DFT results

Crystal  Space group  System  Functional  Remark  Result  measured
InS  -  freestanding sheet, fixed InSe cell  GGA-PBEsol  -  electron affinity (EA) 4.92 eV  -
Mo2Se3Te  P3m1  ε_biax = -2.25% in the (0001) plane  HSE06@PBE  -  theoretical minimum direct band gap 1.628 eV  Mo2Se3Te (alloy, P63/mmc): optical gap = 1.42 eV (1 layer, photoluminescence peak)
CdKSb  P4/nmm  -0.75% strain applied along the [110] axis  r2SCAN+SOC  -  volume per atom 32.1 Å³/atom  -
Li7NbO6  R3  ε_biax = +1% in the (0001) plane  GGA-PBEsol  -  volume per atom 9.3 Å³/atom  -
Hg3S2Se  P-3m1  -  GGA-PBE  -  theoretical electronic band gap 0.00 eV  -
Al2In2P3Sb  Amm2  Imm2 atomic arrangement  HSE06@PBE  -  theoretical electronic band gap 1.24 eV  -
HfO8TiZr2  Cm  ε_biax = -0.75% in the (010) plane  r²SCAN  -  volume per atom 13.4 Å³/atom  -
Mn2FeCo  Pmmm  +0.5% biaxial strain in the (001) plane  LDA  doubtful  density of states N(E) averaged over approximately EF ± 0.2 eV 1.464 states/eV per atom  -
MoO9W2  P-3m1  -  GGA-PBE  doubtful  electron effective mass 0.23 m0  -
Pd2InAl3  Fmm2  +1% biaxial strain in the (100) plane  GGA-PBEsol  -  density of states N(E) averaged over approximately EF ± 0.2 eV 0.404 states/eV per atom; mean in-plane normal stress in the tension-positive convention 1.688 GPa  -
HfZr2TaTe8  P2/m  -  optB88-vdW  -  formation enthalpy -0.73 eV/atom  -
InLiO  P4/mmm  ε_biax = -1.6% in the (110) plane  PET-MAD-S 1.6 (machine-learned potential)  -  strain energy 5.729 meV/atom; mean in-plane normal stress in the tension-positive convention -1.502 GPa  -
KLaO6Zr2  Pmm2  8 GPa  GGA-PBEsol  -  theoretical minimum direct band gap 3.265 eV  -
BN  P-6m2  +2% biaxial strain in the (0001) plane  LDA  doubtful  harmonic average of the effective mass of holes over crystal directions 0.905 m0  -
cubic O3SrZr  Pm-3m  ε_biax = +1% in the (111) plane  GGA-PBEsol  -  electron effective mass 0.49 m0  -
Al4AsPSb2  I-4  -  LDA  without LO-TO splitting  ω_max(Γ) 403 cm-1  -